{"compound": "RbCl(100)/SiC2N4(100) junction", "method": "r2SCAN+rVV10", "minimum distance across the interface d_min [Å]": 2.15}
{"compound": "Si0.0625Ge0.84375Sn0.09375–Si heterointerface (substrate: Si0.78125Ge0.21875(110))", "method": "HSE06+SOC", "VBO (Si0.0625Ge0.84375Sn0.09375 − Si) [eV]": 1.08, "computed band gap E_g of Si0.0625Ge0.84375Sn0.09375 [eV]": 0.0546, "computed band gap E_g of Si [eV]": 1.06}
{"compound": "WSSe on antimonene", "method": "r2SCAN+rVV10", "interlayer binding energy [meV Å⁻²]": 13.7, "vertical distance between the layers [Å]": 3.73, "interlayer dipole step [eV]": -0.0406}
{"compound": "potassium metatantalate (KTaO3)", "space_group": "Fd-3m, #227", "lab value": "KTaO3 (Pm-3m): volume = 12.69 Å³/atom (298 K, diffraction)", "method": "DFT (r2SCAN)", "volume per atom [Å³/atom]": 15}
{"compound": "In0.5625Al0.125Ga0.3125As–In0.125Al0.875As0.5Sb0.5 heterointerface (substrate: InP(001))", "method": "HSE06+SOC", "CBO (In0.125Al0.875As0.5Sb0.5 − In0.5625Al0.125Ga0.3125As) [eV]": 0.859, "VBO (In0.5625Al0.125Ga0.3125As − In0.125Al0.875As0.5Sb0.5) [eV]": -0.119, "computed band gap E_g of In0.5625Al0.125Ga0.3125As [eV]": 0.771, "computed band gap E_g of In0.125Al0.875As0.5Sb0.5 [eV]": 1.51}
{"compound": "amorphous SiO2–HfO2 dielectric stack incorporating a layer of B–Ba–O with cation fractions of 50% B and 50% Ba", "method": "DFT (r2SCAN)", "remark": "a learned potential made the glass", "V_t shift [V]": -0.897, "added thickness [Å]": 2.57, "energy difference ΔE per cation relative to the parent oxide crystal [eV]": -1.05}
{"compound": "TbN(100)/hexagonal CdS(11-20) junction", "method": "r2SCAN+rVV10", "ideal work of separation (W_sep) [J m⁻²]": 0.750, "minimum distance across the interface d_min [Å]": 2.36, "dipole potential step across the interface [eV]": -1.96}
{"compound": "LuSi on Si(001)", "method": "r2SCAN with HSE06 band edges", "n-type SBH [eV]": 0.263, "p-type SBH [eV]": 0.856}
{"compound": "TeO3", "space_group": "R32", "system": "carriers: electrons", "method": "HSE06 with spin-orbit coupling where it matters, at 300 K", "electron density-of-states effective mass (HSE06) [m0]": 0.37}
{"compound": "Rh(001) bonded to MgGa2O4(001)", "method": "r2SCAN+rVV10", "remark": "this method failed a lab check: a work of adhesion's change between two substrates", "separation work [J m⁻²]": 1.35, "effective work of adhesion min(W_sep, 2γ_metal) [J m⁻²]": 1.35, "equilibrium wetting angle θ_eq [°]": 124}
{"compound": "KCl(110)/RbHoSe2(10-14) junction", "method": "r2SCAN+rVV10", "ideal work of separation (W_sep) [J m⁻²]": 0.327, "minimum distance across the interface d_min [Å]": 2.85, "dipole potential step across the interface [eV]": -0.630}
{"compound": "YN(100)/LiCl(100) junction", "method": "r2SCAN+rVV10", "ideal work of separation (W_sep) [J m⁻²]": 1.13, "minimum distance across the interface d_min [Å]": 2.22, "dipole potential step across the interface [eV]": -1.27}
{"compound": "Fm-3m Na2Te(110) on I23 Bi12GeO20(110)", "method": "r2SCAN+rVV10 with HSE06 band edges", "VBO (Na2Te − Bi12GeO20) [eV]": 0.859, "CBO (Na2Te − Bi12GeO20) [eV]": 0.207}
{"compound": "Fm-3m Xe(110) on P63/mmc SrIn2P2(0001)", "method": "r2SCAN+rVV10", "ideal work of separation (W_sep) [J m⁻²]": 0.176, "minimum distance across the interface d_min [Å]": 3.43, "dipole potential step across the interface [eV]": -0.599}
{"compound": "CdBr2(0001) [4H polytype]/SrBr2(100) junction", "method": "r2SCAN+rVV10", "ideal work of separation (W_sep) [J m⁻²]": 0.206, "minimum distance across the interface d_min [Å]": 3.43, "dipole potential step across the interface [eV]": -0.594}
{"compound": "BeGeN2", "space_group": "I-42d, #122", "method": "DFT (r2SCAN)", "volume per atom [Å³/atom]": 9}